{"compound": "Ge₂Sc₂S₂Te₃", "space_group": "Cm", "system": "P = 1.5 GPa", "method": "WC", "mean electron mass [electron masses]": 0.50}
{"compound": "AlB₅As₆", "space_group": "P-62m", "method": "GFN1-xTB (tight binding)", "remark": "without LO-TO splitting", "top optical phonon [cm⁻¹]": 889}
{"compound": "ZrSnS4", "system": "sheet, +2% uniaxial strain in its plane, at right angles to a shortest lattice vector", "method": "HSE06", "electron affinity [eV]": 6.1}
{"compound": "GaAlN₂", "space_group": "P3m1", "method": "PBEsol", "density [g/cm³]": 4.741, "mean distance to the nearest neighbour [Å]": 1.909, "lattice constant a [Å]": 3.146, "lattice constant c [Å]": 5.096, "mean distance from the Ga site to its 4 nearest neighbours [Å]": 1.940}
{"compound": "BN", "space_group": "F-43m", "system": "under biaxial strain of +3% in the (111) plane, other dimensions fixed", "measured": "unstrained BN (F-43m): electronic permittivity 4.5; unstrained BN (hexagonal layered (hBN), P63/mmc): size of the birefringence 0.9 (single crystal, at 250 nm, optically negative, imaging spectroscopic ellipsometry); unstrained BN (zincblende, F-43m): refractive index 2.117 (nominally at 540-590 nm)", "method": "PBEsol", "lowest optical phonon at the zone centre (negative if imaginary) [cm⁻¹]": 943.1, "mean electronic relative permittivity": 4.695, "long-wavelength refractive index (mean over directions)": 2.167, "birefringence (extraordinary less ordinary index)": -0.044}
{"compound": "SrAl₄", "space_group": "I4/mmm", "system": "+1.5% (110) biaxial strain", "method": "PW91", "density of states within about 0.2 eV of the Fermi level [states/eV per atom]": 0.267, "energy relative to the unstrained cell [meV/atom]": 3.631, "mean in-plane stress, positive in tension [GPa]": 1.679}
{"compound": "PdSi", "space_group": "F-43m", "measured": "PdSi (Pnma): formation enthalpy -54 kJ/mol", "method": "PBEsol", "energy of formation [eV per atom]": 0.0}
{"compound": "SnTe", "space_group": "R-3m", "method": "SCAN", "remark": "doubtful", "density of states within about 0.2 eV of the Fermi level [states/eV per atom]": 0.053}
{"compound": "In₃GaTeSe₃", "space_group": "P3m1", "system": "-1.2% (0001) biaxial strain", "method": "PBE+D3(BJ)", "remark": "doubtful: the gap is so narrow that the bands may be crossed or inverted", "calculated band gap [eV]": 0.1}
{"compound": "Li₄GeCO₆", "space_group": "C2", "method": "r²SCAN", "calculated band gap [eV]": 5.0}
{"compound": "SnSSe", "space_group": "P-3m1", "system": "at 2 GPa", "measured": "SnSSe (CdI2 type (C6), P-3m1) at ambient pressure: a = 3.723 Å", "method": "rev-vdW-DF2", "lattice constant a [Å]": 3.749, "lattice constant c [Å]": 11.45, "density [g/cm³]": 5.471, "mean distance to the nearest neighbour [Å]": 2.657, "mean distance from the Sn site to its 6 nearest neighbours [Å]": 2.657}
{"compound": "Cu₃Sn", "space_group": "Pmmn", "system": "P = 9 GPa", "measured": "Cu3Sn (Pmmn): a = 4.32, b = 5.49, c = 4.74 Å (diffraction, on the paper's own axes); Cu3Sn (orthorhombic Cu3Ti type, Pmmn) at ambient pressure: density 8.9 g/cm³", "method": "PBE", "lattice constant a [Å]": 4.275, "lattice constant b [Å]": 5.373, "lattice constant c [Å]": 4.750, "density [g/cm³]": 9.416, "mean distance to the nearest neighbour [Å]": 2.597, "shortest distance from Sn to its first shell of neighbours [Å]": 2.681}
{"compound": "TiNb₃Ru₈Al₄", "space_group": "R-3m", "system": "-1.2% (0001) biaxial strain", "method": "PET-OMat-S (machine-learned potential)", "energy relative to the unstrained cell [meV/atom]": 5.148, "mean in-plane stress, positive in tension [GPa]": -4.738}
{"compound": "CsInTe₃", "space_group": "P2₁/c", "method": "HSE06@PBE", "calculated smallest direct gap [eV]": 1.838}
{"compound": "TaNb₃AsP₃", "space_group": "Pmm2", "system": "-1.5% [100] uniaxial strain", "method": "PBEsol", "calculated band gap [eV]": 0.0}
{"compound": "TiCrN₂", "space_group": "R-3m", "system": "P = 3 GPa", "method": "PBEsol", "density of states within about 0.2 eV of the Fermi level [states/eV per atom]": 0.314, "mean Fermi velocity [10⁵ m/s]": 4.917, "spin polarisation near the Fermi level [%]": -34.87, "largest spin moment on one atom [μB]": 2.162}